Calculated properties

Calculations on AsB<sub>2</sub>Ga<sub>2</sub>N<sub>3</sub> in Pmm2 with PBE+D3(BJ) yield an atomic volume of 12 Å³/atom. With PET-OMat-S+D3(BJ) (machine-learned potential), we obtain for K<sub>3</sub>Nb<sub>2</sub>O<sub>9</sub>Ta in Cmmm (+1% uniaxial strain along [010]) an atomic volume of 13 Å³/atom. Measurements on NiCO3 (R-3c) find a volume of 8.98 Å³/atom (diffraction). Calculations on calcite-type nickel carbonate with PET-OMat-S (machine-learned potential) (remark: not the ground state) yield an atomic volume of 9 Å³/atom. Calculations on GaB4N5 in R3m (-1% biaxial strain in the (10-10) plane) with PET-OMat-S (machine-learned potential) yield an atomic volume of 7 Å³/atom. Measurements on CrSb (P63/mmc) at ambient pressure find a volume of 19.88 Å³/atom (diffraction). With SevenNet-l3i5 (machine-learned potential), we obtain for NiAs-type chromium antimonide in P6<sub>3</sub>/mmc (at 7.5 GPa) an atomic volume of 19 Å³/atom. With PBE, we obtain for AlBP<sub>2</sub> in R3m (at 3 GPa) an atomic volume of 16 Å³/atom. With LDA, we obtain for C<sub>2</sub>CoMnO<sub>6</sub> in R-3 (remark: not the ground state) an atomic volume of 9 Å³/atom. Calculations on VWN2 in Pmm2 (-2.4% uniaxial strain along [001]) with PBE yield an atomic volume of 9 Å³/atom. With r2SCAN, we obtain for HfO<sub>6</sub>Sr<sub>2</sub>Zr in P4/mmm (at 4 GPa) an atomic volume of 14 Å³/atom. Calculations on AlBrNNa in R3m with PET-MAD-S 1.6 (machine-learned potential) yield an atomic volume of 23 Å³/atom. Calculations on Sn<sub>3</sub>N<sub>4</sub> (tin nitride) in P31c with SevenNet-l3i5 (machine-learned potential) yield an atomic volume of 18 Å³/atom. With SevenNet-l3i5 (machine-learned potential), we obtain for Ba<sub>2</sub>HfO<sub>6</sub>Zr in P4/mmm an atomic volume of 15 Å³/atom. Calculations on ordered MoS<sub>0.75</sub>Te<sub>1.25</sub> in Pm with rev-vdW-DF2 yield an atomic volume of 24 Å³/atom. With PET-OMAD-S (machine-learned potential), we obtain for AuCuSn<sub>2</sub> in P-3m1 (+1.5% uniaxial strain along [1-100]) an atomic volume of 20 Å³/atom. Calculations on B<sub>2</sub>TmV in P6<sub>3</sub>/mmc with PBE yield an atomic volume of 14 Å³/atom. Measurements on RuZr (Pm-3m) at ambient pressure find a volume of 17.21 Å³/atom (diffraction). Calculations on B2 RuZr in Pm-3m (at 8 GPa) with r2SCAN yield an atomic volume of 17 Å³/atom. Calculations on Sr2HfSnO6 in P4/mmm (at 6 GPa) with PET-MAD-S 1.6 (machine-learned potential) yield an atomic volume of 13 Å³/atom. In experiments on ZnS (R3m), the volume is 19.85 Å³/atom (15-layer polytype, diffraction). Calculations on 15R-zinc sulfide (started as R3m (form 2)) with Stillinger-Weber (force field) yield an atomic volume of 20 Å³/atom. With PBEsol, we obtain for CoMnPb in F-43m an atomic volume of 18 Å³/atom. With PET-OMat-S (machine-learned potential), we obtain for Ge3Si in P3m1 an atomic volume of 23 Å³/atom. Calculations on SSeSn in C2/m (+0.5% uniaxial strain along [010]) with PET-OMAD-S+D3(BJ) (machine-learned potential) yield an atomic volume of 22 Å³/atom. With rigid-ion Morse (force field), we obtain for Zr4TiO10 in R-3m an atomic volume of 11 Å³/atom. In experiments on AgSc (Pm-3m), the volume is 19.86 Å³/atom (diffraction). With PBE, we obtain for B2 AgSc in Pm-3m an atomic volume of 20 Å³/atom. Calculations on Nb<sub>3</sub>Ni<sub>4</sub>Si<sub>4</sub>W in Pm with PET-MAD-S 1.6 (machine-learned potential) yield an atomic volume of 13 Å³/atom.